crystal	space group	case	experimental value	method	remark	theoretical energy gap [eV]
monoclinic AgTeO3	P2_1/m, no. 11	-	-	hybrid DFT (HSE06)	-	2.69
hexagonal MnPdAs	P-62m, no. 189	-	-	DFT (r2SCAN)	-	0.00
cubic Cs4AgCl3	Pm-3m, no. 221	-	-	hybrid DFT (HSE06)	-	2.12
rhombohedral LiNbO3	R3c, no. 161	-	optical gap 3.83 eV (optical absorption)	hybrid DFT (HSE06)	-	5.12
orthorhombic CsNiO2	Cmce, no. 64	-	-	r²SCAN+U	-	1.63
orthorhombic Fr2SnAs2	Ibam, no. 72	-	-	r²SCAN+rVV10	-	0.97
rhombohedral RbInO2	R-3m, no. 166	-	-	r²SCANh	-	3.60
orthorhombic BaMgSi	Cmc2_1, no. 36	-	-	hybrid DFT (HSE06)	-	0.29
cubic V13Ga3	Fm-3, no. 202	-	-	DFT (PBE)	-	0.00
tetragonal CdGaAlTe4	I-4, no. 82	-	-	hybrid DFT (HSE06)	-	2.32
orthorhombic CdMnCl4	Fdd2, no. 43	-	-	r²SCAN+U	-	3.34
tetragonal K5AuSn4	I-4, no. 82	-	-	hybrid DFT (HSE06)	-	1.00
monoclinic PbS2O7	C2, no. 5	-	-	r²SCANh	-	6.18
orthorhombic GdSI	Pmmn, no. 59	-	-	r²SCAN+D3	-	2.74
monoclinic BiGeTaO6	Cc, no. 9	-	-	r²SCAN+rVV10	-	3.24
tetragonal SrIrPtSnSi	P4/nmm, no. 129	-	-	DFT (r2SCAN)	-	0.00
tetragonal AcTh2P2	I4_1/amd, no. 141	-	-	DFT (r2SCAN)	-	0.00
Mg3Al4Si3N10	P1	-	-	hybrid DFT (HSE06)	-	5.40
tetragonal KBeAs	P4/nmm, no. 129	-	-	DFT (r2SCAN)	-	1.41
tetragonal CaSO4	P4_2nm, no. 102	NSP calculation	-	DFT (r2SCAN)	-	5.20
CrVO4-type InPO4	-	-	band gap 3.8 eV	hybrid DFT (HSE06)	-	4.53
tetragonal NbVO4	I4_1md, no. 109	-	-	r²SCAN+rVV10	-	0.32
KCoFeO4	Cc	-	-	DFT (r2SCAN)	-	0.91
orthorhombic Cs2Li2TiTe4	Ibam, no. 72	-	-	DFT (PBE)	-	1.31
orthorhombic Fe3Te	Pmmn, no. 59	-	-	DFT (r2SCAN)	-	0.00
monoclinic Na2NiIO6	C2, no. 5	-	-	r²SCAN+U	-	0.66
rhombohedral HgTiO3	R-3, no. 148	-	-	hybrid DFT (HSE06)	-	3.01
tetragonal RaAuH3	P4/mbm, no. 127	-	-	DFT (r2SCAN)	-	0.00
TmN	Fm-3m	-	-	hybrid DFT (HSE06)	4f levels left out	1.02
tetragonal CsNa(OH)2·4H2O	P4mm, no. 99	-	-	r²SCAN+rVV10	-	4.93
tetragonal Na2GaAlTe4	I-42m, no. 121	-	-	hybrid DFT (HSE06)	-	1.36
rhombohedral AgTaO3	R-3c, no. 167	-	-	hybrid DFT (HSE06)	-	3.44